First-principles data

Task: estimate the HSE06 result for Ag3P11 [Cm] (at 4.5 GPa).
Answer: a 12.80 Å, length of lattice vector b 7.422 Å, c lattice constant 6.476 Å, calculated density 4.096 g cm⁻³, mean nearest-neighbour (NN) spacing 2.220 Å and smallest first-neighbour distance of silver 2.430 Å
Experimentally, Ag3P11 (monoclinic, Cm) at ambient pressure has a density of 3.88 g/cm³ (X-ray density, X-ray diffraction).

Q: What does HSE06 give for β-MgMoO4 [C2/m] (+4.5% uniaxial strain along [100])?
A: The a is 10.76 Å, the length of lattice vector b is 9.146 Å, the c lattice constant is 6.978 Å, the calculated density is 3.733 g cm⁻³, the mean nearest-neighbour (NN) spacing is 1.803 Å and the smallest first-neighbour distance of molybdenum is 1.727 Å.

Task: estimate the HSE06+D3 result for rhombohedral InSe.
Answer: a 4.029 Å, c lattice constant 25.70 Å, calculated density 5.344 g cm⁻³, mean nearest-neighbour (NN) spacing 2.640 Å, smallest first-neighbour distance of selenium 2.640 Å and maximum first-shell Se–neighbour separation r_max 2.640 Å
As measured, it has a = 4.002, c = 24.961 Å (gamma polytype, rhombohedral, X-ray diffraction) and a density of 5.59 g/cm³ (rhombohedral).

Task: estimate the HSE06 result for CdMg2ZnS4 [P3m1] (P3m1 order with 20% unlike pairs).
Answer: a 4.000 Å, c lattice constant 13.09 Å, calculated density 3.248 g cm⁻³ and mean nearest-neighbour (NN) spacing 2.425 Å

Q: What does HSE06+D3 give for GaSCl [R3m]?
A: The a is 3.644 Å, the c lattice constant is 18.72 Å, the calculated density is 3.175 g cm⁻³, the mean nearest-neighbour (NN) spacing is 2.186 Å and the shortest Ga nearest-neighbor distance is 2.119 Å.

Task: estimate the r2SCAN result for TaMoRh8 [Cmmm] (+2% biaxial strain in the (001) plane).
Answer: a 3.932 Å, length of lattice vector b 19.60 Å, c lattice constant 3.770 Å, calculated density 12.58 g cm⁻³, mean nearest-neighbour (NN) spacing 2.694 Å and smallest first-neighbour distance of rhodium 2.650 Å

Q: What does r²SCAN+D3(BJ) give for C5H13O3P [P21/c]?
A: The a is 6.839 Å, the length of lattice vector b is 10.28 Å, the c lattice constant is 11.57 Å, the calculated density is 1.314 g cm⁻³, the mean nearest-neighbour (NN) spacing is 1.136 Å and the conventional-cell β is 109.0 °.
When C5H13O3P (P21/c) is measured, a = 6.862 Å (single crystal, 100 K, single-crystal diffraction, on the paper's own axes).

Task: estimate the r²SCAN+rVV10 result for TaCoSe5 [Cmcm] (+1.5% uniaxial strain along [100]).
Answer: a 3.436 Å, length of lattice vector b 12.20 Å, c lattice constant 13.97 Å, calculated density 7.200 g cm⁻³, mean nearest-neighbour (NN) spacing 2.421 Å and smallest first-neighbour distance of selenium 2.345 Å

Task: estimate the PBEsol result for FeNi4Zn3 [P4/mmm] (-1% biaxial strain in the (001) plane).
Answer: a 2.575 Å, c lattice constant 13.57 Å, calculated density 8.979 g cm⁻³, mean nearest-neighbour (NN) spacing 2.479 Å, smallest first-neighbour distance of nickel 2.454 Å and maximum first-shell Ni–neighbour separation r_max 2.575 Å

Q: What does r2SCAN give for TiNbO4 [I-4m2]?
A: The a is 3.906 Å, the c lattice constant is 9.758 Å, the calculated density is 4.569 g cm⁻³ and the mean nearest-neighbour (NN) spacing is 1.997 Å.

Task: estimate the r2SCAN result for CuO [P42/mmc] (+0.75% biaxial strain in the (110) plane).
Answer: a 2.890 Å, c lattice constant 5.174 Å, calculated density 6.116 g cm⁻³, mean nearest-neighbour (NN) spacing 1.939 Å, smallest first-neighbour distance of copper 1.939 Å and maximum first-shell Cu–neighbour separation r_max 1.939 Å
In the lab, unstrained CuO (monoclinic, C2/c) shows a density of 6.4 g/cm³ (298 K).

Q: What does r2SCAN give for Sn4Ge2S3Te3 [P2/m] (at 6 GPa)?
A: The a is 7.135 Å, the length of lattice vector b is 4.038 Å, the c lattice constant is 10.23 Å, the calculated density is 6.194 g cm⁻³, the mean nearest-neighbour (NN) spacing is 2.796 Å and the smallest first-neighbour distance of sulfur is 2.717 Å.

Task: estimate the HSE06 result for SrBi3Fe3TiO12 [R3].
Answer: a 5.577 Å, c lattice constant 27.82 Å, calculated density 7.457 g cm⁻³ and mean nearest-neighbour (NN) spacing 2.002 Å

Task: estimate the PBEsol result for AgBiTe2 [R3m].
Answer: a 4.769 Å, c lattice constant 21.84 Å, calculated density 6.627 g cm⁻³, mean nearest-neighbour (NN) spacing 2.836 Å and shortest Bi nearest-neighbor distance 2.911 Å
In experiments on AgBiTe2 (room-temperature phase, hexagonal), the density is 8.3 g/cm³ (298 K, not thermodynamically stable, X-ray).

Task: estimate the HSE06 result for Pb2SeS [P4/mmm].
Answer: a 4.296 Å, c lattice constant 6.072 Å, calculated density 7.786 g cm⁻³, mean nearest-neighbour (NN) spacing 3.036 Å, smallest first-neighbour distance of lead 3.036 Å and maximum first-shell Pb–neighbour separation r_max 3.038 Å

Q: What does r²SCAN+rVV10 give for CO2 [P42/mnm] (at 2 GPa) (remark: doubtful)?
A: The a is 3.988 Å and the volume change is -11.49 %.